Calculated properties

| Crystal | Space group | Case | Functional | Remark | Result | experimental value |
|---|---|---|---|---|---|---|
| trigonal Zr3Pt2S7Se3 | #156 | - | r2SCAN+D3(BJ) | doubtful: the gap is so narrow that the bands may be inverted | hole mass (harmonic mean over directions) 0.272 m_e | - |
| monoclinic hexasodium disilicate | #13 | -1% (001) biaxial strain | DD-r2SCANH | - | computed band gap 7.42 eV | - |
| SrNiMnGe2 | I-4m2 | - | MACE-MPA-0 (machine-learned potential) | - | shear modulus (Hill average) 39.45 GPa; Young's modulus (Hill average) 99.09 GPa; elastic constant C11 122.5 GPa; elastic constant C12 19.72 GPa; elastic constant C13 56.20 GPa; elastic constant C33 102.1 GPa | - |
| rhombohedral SnCd4Te5 (tin cadmium telluride) | #160 | - | DFT (r2SCAN) | - | volume 37.2 Å³/atom | - |
| Ni2BiCuIn8 | P422 | - | r2SCAN+rVV10 | - | volume 21.2 Å³/atom | - |
| orthorhombic C5H5BrClN | #29 | - | r2SCAN+D3(BJ) | - | lattice constant a 14.12 Å; lattice constant b 4.374 Å; lattice constant c 10.40 Å; density 2.011 g/cm³; mean distance to the nearest neighbour 1.224 Å; shortest distance from H to its first shell of neighbours 1.070 Å | a = 14.274, b = 4.44, c = 10.581 Å (297 K, X-ray diffraction, on the paper's own axes) |
| rhombohedral Ca2BiI (calcium bismuth iodide) | #166 | - | MACE-MPA-0 (machine-learned potential) | - | bulk modulus 23 GPa | - |
| tetragonal Zr-Nb compound ZrNb9 | #123 | - | SevenNet-l3i5 (machine-learned potential) | - | elastic constant C11 204.0 GPa; elastic constant C12 138.3 GPa; elastic constant C13 139.2 GPa; elastic constant C33 195.7 GPa; elastic constant C44 -6.21 GPa | - |
| monoclinic MnRuCl6 (manganese ruthenium chloride) | #12 | - | rev-vdW-DF2 | - | net moment 0.71 μB/atom | - |
| PtIrNiSi3 | Pm | - | hybrid DFT (HSE06) | doubtful: it includes the strain energy of another functional's geometry | energy of formation -0.66 eV/atom | - |
| Pb5Si10C | P3m1 | - | optB88-vdW | - | density of states within about 0.4 eV of the Fermi level 0.267 states/eV per atom | - |
| tetragonal SrCdTi2N4 (strontium cadmium titanium nitride) | #99 | - | MACE-MPA-0+D3(BJ) (machine-learned potential) | without LO-TO splitting | top optical phonon 733 cm-1 | - |
| monoclinic Ca-Ag-In compound Ca3Ag4In2 | #12 | - | SevenNet-l3i5 (machine-learned potential) | - | energy of formation -0.37 eV/atom | - |
| rhombohedral LaSn2BiO6 (lanthanum tin bismuth oxide) | #148 | uniaxial strain ∥ [11-20]: +1.5%, transverse dimensions constant | HSE06@PBE | - | computed smallest direct gap 2.387 eV | - |
| tetragonal ZrAgGe2 (zirconium silver germanide) | #129 | - | DFT (r2SCAN) | - | bulk modulus 116 GPa | - |
| rhombohedral MnCu2TeO6 | #146 | -0.75% (0001) biaxial strain | DFT (PBEsol) | doubtful: the result may have an error that comes from the set-up or the analysis | shortest distance from Mn to its first shell of neighbours 1.916 Å | - |
| rhombohedral V3CoGaTe8 (vanadium cobalt gallium telluride) | #160 | - | vdW-DF-C09 | doubtful: the cell's symmetry or starting geometry may have kept it from a lower structure | density of states within about 0.4 eV of the Fermi level 0.517 states/eV per atom; spin polarisation near the Fermi level 26.37 %; largest spin moment on one atom 1.483 μB | - |
| VPd3 | Pm-3m | +1.5% uniaxial strain along [001] | BEEF-vdW | - | volume 15.2 Å³/atom | unstrained VPd3 (I4/mmm): volume 14.34 Å³/atom (diffraction) |
| SnSSe | - | sheet | HSE06@PBE | - | computed smallest direct gap 2.155 eV | - |
| EuNiGa6 | P4/mmm | - | DFT (PBEsol) | - | energy of formation -0.46 eV/atom | - |
| rhombohedral Y-Zr-Rh-Zn compound YZr2Rh4Zn | #166 | - | PBEsol+DMFT | - | largest lasting moment of a d shell in the paramagnet 0.078 μB; largest instantaneous moment of a d shell 1.197 μB; mass enhancement of the quasiparticles 1.074 | - |
| Xe | Fm-3m | at 4 GPa | DFT (LDA) | - | computed smallest direct gap 6.010 eV | Xe (solid, Fm-3m) at ambient pressure: band gap 9.28 eV (exciton absorption spectrum) |
| trigonal WNb2S4Se2 | #156 | +1.5% (0001) biaxial strain | GFN1-xTB (tight binding) | doubtful: it relaxed to a cell whose proportions differ from the given one's by over 8% | computed band gap 0.00 eV | - |
| HfTiCoSi2 | I-4m2 | - | DFT (r2SCAN) | doubtful; without LO-TO splitting | top optical phonon 553 cm-1 | - |